At the DFT-PBE level, MoW$_{2}$GeSi$_{5}$ [Cm] ((001) in-plane biaxial strain of -0.75%) (remark: doubtful) shows a density of electronic states g(E) within roughly 0.2 eV on either side of the Fermi level of 0.106 states/eV per atom.

According to MACE-MPA-0 (machine-learned potential), Co$_{3}$Fe$_{3}$AsP$_{2}$ [Pm] has an arithmetic mean of the Voigt and Reuss shear moduli of 83.63 GPa and a Hill-averaged Young's modulus of 218.4 GPa.

According to DFT-PBEsol, CrTiZrN$_{3}$ [P3m1] (remark: not the ground state; doubtful) has a maximum site-projected spin moment of 1.776 Bohr magnetons.

In the lab, unstrained NiTa2O6 (tri-rutile, P42/mnm) shows an ordered moment of 1.93 μB (for Ni, 2 K, neutron powder diffraction). At the DFT-PBEsol level, nickel tantalate [P$\bar{1}$] ((001) in-plane biaxial strain of +2%) shows a maximum site-projected spin moment of 1.519 Bohr magnetons, a ΔE vs. the undeformed cell of 5.039 meV atom⁻¹ and an average of the two in-plane principal stresses (tension taken as positive) of 3.177 GPa.

At the DFT-PBE level, cesium hexafluorozirconate [P$\bar{3}$m1] (remark: doubtful: it includes the strain energy of another functional's geometry) shows a ΔE$_{f}$ of -3.43 eV/atom.

At the vdW-DF-cx level, ordered PbGe$_{0.5}$Si$_{0.5}$ [C2/m] shows a V/N of 31.2 Å³/atom.

Measurements on BP (F-43m) find a bulk modulus of 173 GPa. At the rev-vdW-DF2 level, BP [P-6m2] shows a bulk modulus K of 71 GPa.

According to DFT-PBEsol, ordered Ga$_{0.75}$Al$_{0.25}$P$_{0.75}$Sb$_{0.25}$ [Pmm2] has a theoretical minimum direct band gap of 0.683 eV.

According to hybrid DFT (HSE06), BiAgNF [P3m1] has a theoretical energy gap of 1.85 eV.

According to PET-OMAD-S (machine-learned potential), Nb$_{2}$TaN$_{3}$ [C2/m] has a V/N of 10.5 Å³/atom.

According to DFT-PBE, VTiO$_{4}$ [Cm] has a V/N of 11.9 Å³/atom.

According to optB88-vdW, Pd$_{2}$LaSb$_{2}$ [P4/nmm] ((100) in-plane biaxial strain of -1%) has a V/N of 23.9 Å³/atom.

According to DFT-PBEsol, B2 RuSc [Pm$\bar{3}$m] (biaxially strained by +3% in the (111) plane, cell otherwise fixed) has a density of electronic states g(E) within roughly 0.2 eV on either side of the Fermi level of 0.988 states/eV per atom, a Fermi velocity averaged over the Fermi surface of 4.903 10⁵ m/s, a ΔE vs. the undeformed cell of 28.02 meV atom⁻¹ and an average of the two in-plane principal stresses (tension taken as positive) of 9.000 GPa.

At the DFT (r2SCAN) level, a sheet of BiGe2SbS5 (+2.25% biaxial strain in its plane) shows a mean NN distance of 2.725 angstrom, a distance between the outermost atomic planes of 12.54 angstrom, a minimum distance from S to its nearest neighbors of 2.678 angstrom and a longest S–neighbour distance in the first coordination sphere of 2.993 angstrom.

At the DFT-PBEsol level, AuCu3In4 [P2/m] shows a V/N of 19.2 Å³/atom.

According to GW (G₀W₀@PBE), ordered Sn$_{0.5}$Si$_{0.5}$O$_{2}$ [Cmmm] ((001) in-plane biaxial strain of +1%) has a theoretical minimum direct band gap of 3.943 eV.